Calculated properties

## HfTi$_2$V (space group No. 123)
r2SCAN + SOC results
orbital moments (spins along a, Hf): -0.016 μB

## cobalt aluminum fluoride CoAlF5 (space group Immm)
r2SCAN+U results
nearest neighbours (Al–F): 1.77 Å
nearest neighbours (Co–F): 1.94 Å

## Ba$_2$InNbO$_6$ (barium indium niobate) (space group No. 225), In on the Nb site (In$_{\mathrm{Nb}}$), at the chemical potential limit most favorable to the defect
r2SCAN with HSE06 band edges results
remark: further charges may be stable
formation energy with Fermi level at valence band top (charge -2): 4.42 eV

## CaNi3(CO3)4 (space group R32), at 300 K
r2SCAN+U results
lattice thermal conductivity in 100 nm grains: 2.8 W/(m K)
heat capacity weighted anharmonic linewidth percent of frequency: 2.2

## Ba3NiOs2O9 (space group P-3m1), 189Os Mössbauer spectrum
r2SCAN results
quadrupole coupling (Os): -0.69 mm/s
field gradient Vzz (Os): -0.97 ×10²¹ V/m²
field gradient's asymmetry (Os): 0.00

## beta-gallia (space group No. 12), defect pair of an O vacancy and substitutional Ge on the Ga site (V$_{\mathrm{O}}$–Ge$_{\mathrm{Ga}}$)
HSE06 results
transition level above valence band (+1/-1): 4.18 eV
transition level below conduction band (+1/-1): 0.02 eV

## Ba$_2$PtIrN$_2$ (space group No. 47)
r2SCAN results
quadrupole coupling size (Ir): 1091 MHz
highest NQR line (Ir): 546 MHz

## TiV$_2$O$_7$ (space group No. 205)
r2SCAN results
electron polaron mass: 1.5 m_e

## Co$_4$Ni$_4$Ir (space group No. 139)
r2SCAN + SOC results
magnetic anisotropy constant: -1.08 MJ/m³
magnetic anisotropy energy: -0.084 meV per magnetic atom

## monoclinic lanthanum tantalate, substitutional Co on the Ta site (Co$_{\mathrm{Ta}}$)
r2SCAN with HSE06 band edges results
transition level above valence band (-1/-2): 2.12 eV
transition level below conduction band (-1/-2): 2.90 eV
transition level above valence band (-2/-3): 2.89 eV
transition level below conduction band (-2/-3): 2.14 eV
transition level above valence band (-3/-4): 4.90 eV
transition level below conduction band (-3/-4): 0.13 eV

## BiInS$_3$ (space group No. 11), Bi self-interstitial (Bi$_{\mathrm{i}}$), at the chemical potential limit most favorable to the defect
r2SCAN+rVV10 with HSE06 band edges results
remark: further charges may be stable
formation energy with Fermi level at valence band top (charge +2): -1.28 eV
formation energy with Fermi level at valence band top (charge +1): 0.00 eV

## Sr$_3$Cu$_2$Sc$_2$O$_5$S$_2$ (space group No. 139), r2SCAN-optimized structure
G0W0 from PBE results
theoretical least direct gap: 3.20 eV
measured: optical gap 3.1 eV (at an unstated temperature)

## Ge2As2Se5 (space group P-3m1), holes
r2SCAN + SOC results
remark: The undoped crystal's own electrons and holes change the coefficient by 10 μV/K or more up to 10¹⁹ per cm³ at 600 K and up to 10¹⁹ at 900 K, and the second set's often at heavier doping and lower temperature too. Those values hang on the gap, and on giving electrons and holes the same relaxation time. r2SCAN usually makes a gap too narrow. HSE06 gives these bands a gap of 0.70 eV
Seebeck coefficient at 900 K (doping 1e+18 per cm³): 20 μV/K

## AuSnTe$_4$ (space group No. 10)
r2SCAN+rVV10 results
field gradient Vzz (Au): 21.2 ×10²¹ V/m²
field gradient's asymmetry (Au): 0.49
quadrupole coupling size (Au): 281 MHz
highest NQR line (Au): 146 MHz

## Co$_3$Ga$_4$ (space group No. 166)
r2SCAN results
remark: The state that began with all its spins parallel has moments of quite other sizes, and lies 5.7 meV per spin above this order in r2SCAN, which is far less than in the model. So its spins don't follow the model, and none of these values can be relied on
Curie Weiss temperature: -41 K

## 4H-SiC/a-Al$_{0.8}$Zr$_{0.2}$O$_{1.6}$ interface
r2SCAN results
remark: a learned potential made the glass
insulator density: 3.479 g/cm³
insulator's optical permittivity: 3.009

## BiGaS$_3$ (space group No. 40), conduction electrons
HSE06 + SOC results
highest power factor over relaxation time (with a coefficient of at least 100 microvolt per K, 600 K): 11 ×10¹⁰ W/(m K² s)

## V$_7$Al (space group No. 65)
r2SCAN + SOC results
magnetic anisotropy constant: 0.022 MJ/m³
magnetic anisotropy energy: 0.0074 meV per magnetic atom

## tungstenite (tungsten disulphide) (space group No. 194), substitutional As on the W site (As$_{\mathrm{W}}$), at the chemical potential limit most favorable to the defect
r2SCAN+rVV10 with HSE06 band edges results
formation energy with Fermi level in mid gap: 2.86 eV

## K(O2)4 (space group P1)
r2SCAN+rVV10 shifted to the HSE06 gap results
refractive index at 589 nm: 1.03

## melt-quenched amorphous Al$_{0.5}$N$_{0.5}$, interstitial Cl atom (Cl$_{\mathrm{i}}$)
HSE06 results
remark: this method missed its lab check in oxides; a learned potential made the glass; only 2 of 6 sites gave a value
standard deviation over sites of the vertical level above valence band (charge 0 to +1): 0.13 eV

## Mn3CrO8 (space group R-3m)
r2SCAN + SOC results
magnetic anisotropy constant: 0.14 MJ/m³
magnetic anisotropy energy: 0.027 meV per magnetic atom

## Mg$_2$Ti (space group No. 164)
r2SCAN results
remark: The state that began with all its spins parallel has lost its moments, and lies 1.0 meV per spin above this order in r2SCAN, which is far less than parallel spins do in the model. So its spins don't follow the model, and none of these values can be relied on
Neel temperature: 38 K
mean field temperature: 77 K
Curie Weiss temperature: -325 K
magnon bandwidth: 130 meV

## Ba$_2$SrSnN (space group No. 123)
r2SCAN + SOC results
orbital moments (spins along c, Sn): 0.017 μB
orbital moments (spins along c, N): -0.016 μB
orbital moments (spins along a, Ba): -0.003 μB
orbital moments (spins along a, Sn): 0.048 μB

## La$_4$AuO$_7$ (space group No. 12)
r2SCAN results
field gradient Vzz (Au): 45.6 ×10²¹ V/m²
field gradient's asymmetry (Au): 0.13
quadrupole coupling size (Au): 602 MHz
highest NQR line (Au): 302 MHz

## Bi$_2$Ir$_2$O$_7$(100) on top of In$_2$O$_3$(100)
r2SCAN+rVV10 results
interface dipole: -0.70 eV

## Rb$_2$MgCrF$_6$ (space group No. 139)
r2SCAN+U results
effective density of valence states at 300 K: 1.9e+21 per cm³
distance to the next valence band of its spin: 0.82 eV

## ZrIr (space group No. 63)
r2SCAN results
quadrupole coupling size (Ir): 197 MHz
highest NQR line (Ir): 105 MHz

## Ge$_4$As$_2$Te$_7$(0001)/BaTiF$_6$(11-20) heterointerface
r2SCAN+rVV10 with HSE06 band edges results
remark: this method missed its lab check
conduction offset (film less substrate): -0.47 eV

## Si$_3$N$_4$(10−10) (α-silicon nitride type) covered by Bi(0001)
r2SCAN+rVV10 with HSE06 band edges results
electron barrier: 3.43 eV

## Ba$_2$BiInSe$_5$ (space group No. 36), Bi vacancy (V$_{\mathrm{Bi}}$)
HSE06 results
remark: further charges may be stable
transition level above valence band (+3/+1): 0.24 eV

## hcp thulium (space group No. 194)
HSE06+D3 results
remark: 4f moments left out
spin moment of Tm: 0.37 μB
measured: ordered moment 7 μB (hexagonal, for Tm, neutron diffraction)